Simulation summary

PBEsol predicts that As substituting for Si (As_Si) (site 3 of 5) in VCoNi₃Si₇ (space group Amm2) (1-in-14 replacement) has a mean density of states in a window of roughly ±0.4 eV centred on EF of 0.460 states/eV per atom.
HSE06 gives Al substituting for As (Al_As) in Ta₄C₂SbAs (space group P-6m2) (1-in-4 replacement) a mean density of states in a window of roughly ±0.4 eV centred on EF of 0.329 states/eV per atom.
r2SCAN gives a (10-10)-oriented PdNi₅ surface (space group P-3m1) (film 4.4 angstroms in thickness) a work function Φ of 4.61 eV.
HSE06 gives a (110)-oriented zincblende BePo surface (film 8.2 angstroms in thickness) a theoretical band-gap energy of 2.15 eV.
PET-OMAD-S (machine-learned potential) gives a (010)-oriented Ti₃Ru surface (space group Immm) (film 6.7 angstroms in thickness) a surface formation energy of 2.11 J/m².
HSE06 gives Mg substituting for Ag (Mg_Ag) (site 1 of 2) in Ag₃BiSe₄ (space group I-42m) (1-in-12 replacement) a mean density of states in a window of roughly ±0.4 eV centred on EF of 0.222 states/eV per atom.
HSE06 gives a neutral native N interstitial (Nᵢ) in Hf₄NbN₄ (space group I4/m) (36-site supercell, all Δμ = 0 relative to the elemental phases) (remark: doubtful: it includes the strain energy of another functional's geometry) a formation energy E_f of -2.35 eV.
r2SCAN predicts that the neutral Zn vacancy (V_Zn) (site 4 of 5) in Mg₃Zn₅O₈ (space group R3m) (48-site supercell, all Δμ = 0 relative to the elemental phases) has a formation energy E_f of 6.09 eV.
rev-vdW-DF2 gives Pt substituting for Ru in Ru2Cl5I (space group Amm2) (1 in 8) (remark: doubtful: it includes the strain energy of another functional's geometry) a ΔE_sub of 0.78 eV.
LDA predicts that As substituting for Co in CoSn2 (space group I4/mcm) (1 in 8) has a mean density of states in a window of roughly ±0.4 eV centred on EF of 0.594 states/eV per atom.
vdW-DF3-opt2 predicts that a (101)-oriented Sc₃RhAu₂ surface (space group P4/mmm) (film 9.4 angstroms in thickness) (remark: doubtful: it includes the strain energy of another functional's geometry) has a surface formation energy of 1.67 J/m².
HSE03 predicts that Pb substituting for Bi (Pb_Bi) in Sc₄BiAs₂ (space group P2₁/m) (1-in-4 replacement) has a mean density of states in a window of roughly ±0.4 eV centred on EF of 0.482 states/eV per atom.
HSE06 gives a (110)-oriented PtSi₂ surface (space group Pnnm) (film 12.3 angstroms in thickness) a mean density of states in a window of roughly ±0.2 eV centred on EF of 0.269 states/eV per atom.
PBEsol predicts that a (100)-oriented ZrAl₂Si surface (space group I4/mmm) (film 3.8 angstroms in thickness) has a work function Φ of 4.38 eV.
HSE06 gives Li₃Ta₃O₈N (space group P1) (middle pair) a cell parameter a of 6.214 Å, a unit cell dimension b of 7.966 Å, a lattice parameter c of 8.278 Å and a minimum N–N separation of 3.292 Å.
Measurements on YNbO4 (C2/c) find a volume of 12.36 Å³/atom (diffraction). r2SCAN gives tetragonal YNbO₄ a V/N of 12.4 Å³ per atom.
rSCAN gives a neutral native Se interstitial (Seᵢ) in Li₄SSe (space group P4/mmm) (48-site supercell, all Δμ = 0 relative to the elemental phases) (remark: doubtful: it includes the strain energy of another functional's geometry) a formation energy E_f of 1.91 eV.
PBEsol gives a (101)-oriented MoIr₅Al₄ surface (space group P4/mmm) (film 5.7 angstroms in thickness) a surface formation energy of 2.98 J/m².
PBEsol gives In substituting for Ga in YScCu2Ga2 (space group P-3m1) (1 in 12) a mean density of states in a window of roughly ±0.4 eV centred on EF of 0.572 states/eV per atom.
MGGAC predicts that the (100) surface of Ta3Al2 (space group P4/mbm) (6.9 Å film) has a mean density of states in a window of roughly ±0.2 eV centred on EF of 0.721 states/eV per atom.
HSE03 gives the (110) surface of Mg2CdN2 (space group I4/mmm) (8.8 Å film) (remark: doubtful: this k-mesh is coarse for a metal) an ionization potential (IP) of 4.55 eV.
r2SCAN gives P substituting for O (P_O) (1-fold site) in ZnSeO₃ (space group Pnma) (x_P = 8.33%) a total spin magnetic moment of the cell of 1 μB and a largest atomic spin magnetic moment of 0.418 μB.
PBEsol predicts that Sc5CuZn4 (space group P4/mmm) has a bulk modulus K of 86 GPa.
WC predicts that CaCd3Zn2N2As2 (space group Pm) has a mean density of states in a window of roughly ±0.4 eV centred on EF of 0.129 states/eV per atom.